At the PBEsol level, orthorhombic SnHfO4 in Cmmm shows a computed minimum direct band gap of 2.311 eV.
According to PBEsol, tetragonal Mo2Si in I4/mcm has a mean atomic volume of 14.3 Å^3/atom.
According to PBEsol, Sn in Imma has a lattice parameter a of 5.663 angstrom, a lattice parameter b of 5.949 angstrom, a lattice parameter c of 3.169 angstrom, a density of 7.386 g/cm^3, an average nearest-neighbor distance of 3.011 angstrom and a shortest Sn–neighbor distance in the first coordination shell of 3.011 angstrom. Measurements on Sn (white tin, I41/amd) find a density of 7.3 g/cm³ (293 K).
At the PBEsol level, orthorhombic NiIrMnNb in Pmm2 (uniaxial strain ε = -1% along [100]) shows a magnetization M of 0.00 Bohr magnetons per atom.
According to PBE, tetragonal Co2Ti9P4 in P4/mbm has a heat of formation of -0.90 eV per atom.
According to LDA, Zn4HfSiO8 in I-4 has a conduction-band effective mass of 0.34 m0.
According to PBE, cubic ZrO2 in Fm-3m has an orientationally averaged effective hole mass (harmonic average) of 0.712 m0.
According to r2SCAN, fcc Co has a mean atomic volume of 10.9 Å^3/atom. In experiments on it, the volume is 11.13 Å³/atom (diffraction).
According to AM05, 2H-GaCuO2 ((0001) biaxial strain, ε = +1.6%) has a ΔE vs. the undeformed cell of 4.694 meV/atom and an average of the two in-plane principal stresses (tension taken as positive) of 4.046 GPa.
At the PBEsol level, hexagonal AlInSc2O6 in P-6m2 (remark: without LO-TO splitting) shows a highest-frequency Γ mode without LO–TO splitting of 773 1/cm.
At the MACE-MPA-0 (machine-learned potential) level, monoclinic Zr5CN4 in C2/m ((001) in-plane biaxial strain of +3%, no out-of-plane cell relaxation) shows a ΔE vs. the undeformed cell of 37.93 meV/atom and an average of the two in-plane principal stresses (tension taken as positive) of 15.01 GPa.
According to PBE, TaZrSe2 in P-6m2 has a heat of formation of -0.51 eV per atom.